Q: What does PBE+D3(BJ) give for SnSSe [P63mc] (remark: without LO-TO splitting)?
A: The top zone-centre optical mode is 318 cm-1.

Q: What does PBEsol give for Nb₂AlLiO₆ [Pmm2] (at 2 GPa)?
A: The mean atomic volume is 11 Å^3/atom.

Q: What does LDA give for PbSnSbF [Amm2]?
A: The mean atomic volume is 25 Å^3/atom.

Task: estimate the HSE06@PBE result for CaSnF4 [R-3m].
Answer: computed E_g^dir 4.987 eV

Q: What does PBE give for AlMnLa₂O₆ [P4/mmm] (at 4 GPa)?
A: The volume change is -2.093 %.

Task: estimate the revTPSS result for hexagonal close-packed V.
Answer: computed band-gap energy 0.0 eV
Experimentally, V (phase not stated) has a band gap of 0 eV (metallic, no gap).

Q: What does PBEsol give for CoFeBa₂O₆ [Fm3̄m]?
A: The ΔE_f is -1.9 eV per atom.

Task: estimate the r2SCAN result for WVN2 [P4/mmm].
Answer: mean density of states in a window of roughly ±0.2 eV centred on E_F 0.582 states/eV per atom and average v_F 4.102 10⁵ m/s

Q: What does LDA give for alpha-Sn?
A: The mean density of states in a window of roughly ±0.2 eV centred on E_F is 0.064 states/eV per atom, the Voigt–Reuss–Hill shear modulus is 23.02 GPa, the Hill-averaged Young's modulus is 59.08 GPa, the stiffness matrix element C11 is 67.00 GPa, the stiffness matrix element C12 is 34.73 GPa and the stiffness matrix element C44 is 29.20 GPa.
When Sn (Fd-3m) is measured, the C11 is 69 GPa (inelastic neutron scattering), the C12 is 29.3 GPa (semiconducting form) and the C44 is 36.2 GPa (gray tin, 300 K). When Sn (I41/amd) is measured, the shear modulus is 21 GPa and the Young's modulus is 50 GPa.

Q: What does LDA give for In₂NP [P4̄m2]?
A: The mean atomic volume is 19 Å^3/atom.

Q: What does rVV10 give for PbSiCTe [R3m] (at 3 GPa)?
A: The mean atomic volume is 25 Å^3/atom.

Task: estimate the PBEsol result for BiBa₂SbO₆ [R3̄].
Answer: ΔE_f -2.1 eV per atom

Task: estimate the PBE result for a sheet of V2O5 (+0.75% biaxial strain in its plane).
Answer: average distance from each atom to its closest neighbor 1.706 Å, z_max − z_min of the atomic positions 7.043 Å and distance from vanadium to the closest atom in its first coordination shell 1.575 Å

Q: What does r2SCAN give for a free-standing 2D crystal of BiSbSTe₂ (remark: without LO-TO splitting)?
A: The top zone-centre optical mode is 230 cm-1.

Q: What does r2SCAN give for AlSc₂YN₄ [Cccm] (remark: doubtful: it includes the strain energy of another functional's geometry)?
A: The ΔE_f is -1.8 eV per atom.

Q: What does AM05 give for ordered K₀.₅Li₀.₅Te [P6₃/mmc] (remark: doubtful: so small a gap may close between the k-points)?
A: The computed band-gap energy is 0.1 eV.

Task: estimate the PBEsol result for NbW2 [P-3m1].
Answer: mean density of states in a window of roughly ±0.2 eV centred on E_F 0.440 states/eV per atom and average v_F 8.021 10⁵ m/s

Q: What does PBEsol give for SbB₃N₂P₂ [Pm] (at 20 GPa)?
A: The mean density of states in a window of roughly ±0.2 eV centred on E_F is 0.191 states/eV per atom.

Task: estimate the PET-OMAD-S (machine-learned potential) result for ordered Al₀.₅Ga₁.₅O₃ [R3].
Answer: mean atomic volume 9 Å^3/atom

Q: What does r2SCAN give for Ge₅Si₇ [P3m1]?
A: The mean atomic volume is 21 Å^3/atom.

Task: estimate the PBE result for AgLaO₃ [R3̄c] (initial space group R3c) (remark: doubtful: it includes the strain energy of another functional's geometry).
Answer: ΔE_f -1.7 eV per atom

Task: estimate the PBEsol result for Sn15C [Amm2] (remark: doubtful: it includes the strain energy of another functional's geometry).
Answer: ΔE_f 0.2 eV per atom

Task: estimate the PBEsol result for YSc2GaN4 [C2/m] (-3.6% uniaxial strain along [001], other dimensions held).
Answer: E_strain 20.10 meV/atom and applied uniaxial stress (σ > 0 for tension) -16.13 GPa

Q: What does PBE+U give for Ni₃CaRb₄F₁₂ [R3̄m]?
A: The mean atomic volume is 16 Å^3/atom.